Computed values

Task: estimate the SevenNet-0 (machine-learned potential) result for YAl2GaN4 [Pm, #6].
Answer: shear modulus (Hill average) 60.71 GPa, Young's modulus (Hill average) 160.4 GPa, Poisson's ratio (Hill average) 0.321, longitudinal speed of sound in a polycrystal 7.255 km/s, transverse speed of sound in a polycrystal 3.728 km/s and elastic Debye temperature 531.9 K

Q: What does DFT (r2SCAN) give for SbInF6 [R-3]?
A: The formation energy is -2.55 eV per atom.

Q: What does DFT (LDA) give for Cs2SI3ClBr2 [Fmm2, #42] (remark: doubtful: it includes the strain energy of another functional's geometry)?
A: The energy of mixing from Cs2SCl4Br2 and Cs2SI4Br2 in the I4/mmm structure is 13.79 meV/atom.

Q: What does DFT (PBEsol) give for Co2Fe3 [C2/m, #12] (-1.2% (001) biaxial strain) (remark: without LO-TO splitting)?
A: The highest zone-center phonon is 320 cm⁻¹.

Q: What does r2SCAN+D3(BJ) give for Mo2SeTe3 [Pm]?
A: The lattice constant a is 6.299 Å, the lattice constant b is 3.411 Å, the lattice constant c is 6.959 Å, the density is 7.261 g/cm³, the mean distance to the nearest neighbour is 2.640 Å and the β of the conventional cell is 90.85 °.

Task: estimate the DFT (PBEsol) result for white tin (elemental tin) (-0.8% (100) biaxial strain).
Answer: lowest optical phonon at the zone centre (negative if imaginary) 42.73 cm⁻¹

Task: estimate the MACE-MPA-0 (machine-learned potential) result for Ti4RhAu [P4/mmm, #123].
Answer: formation energy -0.50 eV per atom

Q: What does DFT (PBEsol) give for Y10PN [P2/m]?
A: The density is 4.673 g/cm³, the mean distance to the nearest neighbour is 2.985 Å, the lattice constant a is 6.288 Å, the lattice constant b is 3.574 Å, the lattice constant c is 14.92 Å and the β of the conventional cell is 98.30 °.

Q: What does DFT (r2SCAN) give for Sr4BaZn [P4/mmm, #123]?
A: The volume is 48.1 Å³ per atom.

Q: What does hybrid DFT (HSE06) give for mohite (dicopper tin trisulfide)?
A: The calculated band gap is 0.54 eV.

Task: estimate the DD-RSH-CAM result for CaIrO3-type magnesium metagermanate (-2% (010) biaxial strain).
Answer: calculated band gap 6.94 eV
As measured, unstrained MgGeO3 (Pbca) has an optical gap of 5.68 eV (polycrystal, 295 K, diffuse reflectance).

Q: What does HSE06+D3 give for XeCl2 (xenon(II) chloride) [I4/mmm, #139]?
A: The lowest optical phonon at the zone centre (negative if imaginary) is 44.04 cm⁻¹.

Q: What does optB88-vdW give for Nb2AlSb3 [P-4m2]?
A: The density of states within about 0.2 eV of the Fermi level is 0.270 states/eV per atom.

Task: estimate the optB88-vdW result for MgSc3FeCo [I4/mmm] (remark: doubtful: it includes the strain energy of another functional's geometry).
Answer: energy of mixing from MgSc3Co2 and MgSc3Fe2 in the P4/mmm structure -13.54 meV/atom

Task: estimate the mBEEF result for K2CdSnS4 [I-4, #82].
Answer: volume 29.7 Å³ per atom

Q: What does DFT (r2SCAN) give for Rb2BiSbO4 [C2, #5]?
A: The calculated smallest direct gap is 2.377 eV.

Task: estimate the hybrid DFT (HSE06) result for Mg2Zn4SeS4Te [P3, #143].
Answer: transverse speed of sound in a polycrystal 2.548 km/s and elastic Debye temperature 299.5 K

Q: What does DFT (r2SCAN) give for MgHfBi [P4/nmm, #129]?
A: The formation energy is -0.31 eV per atom.

Q: What does rSCAN give for VO2 (vanadium(IV) oxide) [Fm-3m, #225]?
A: The magnetic moment is 0.33 μB per atom.

Task: estimate the SevenNet-l3i5 (machine-learned potential) result for Sc4InSiC2 [P-6m2, #187].
Answer: shear modulus (Hill average) 54.86 GPa, Young's modulus (Hill average) 138.4 GPa, elastic constant C11 173.5 GPa, elastic constant C12 64.22 GPa, elastic constant C13 60.88 GPa and elastic constant C33 152.2 GPa

Task: estimate the PBEsol+D3 result for BaSrAl2Ga2O8 [P-3, #147] (remark: doubtful: it includes the strain energy of another functional's geometry).
Answer: formation energy -2.77 eV per atom

Q: What does vdW-DF give for MgZr3N [Pm-3m, #221]?
A: The density of states within about 0.2 eV of the Fermi level is 0.516 states/eV per atom.

Q: What does SCAN+rVV10 give for Ba2RuRhGe2 [P-4m2, #115] (uniaxial strain ε = +0.5% along [100])?
A: The volume is 25.8 Å³ per atom.

Task: estimate the DFT (PBEsol) result for BeZn2Te3 [Imm2, #44] (remark: without LO-TO splitting).
Answer: highest zone-center phonon 453 cm⁻¹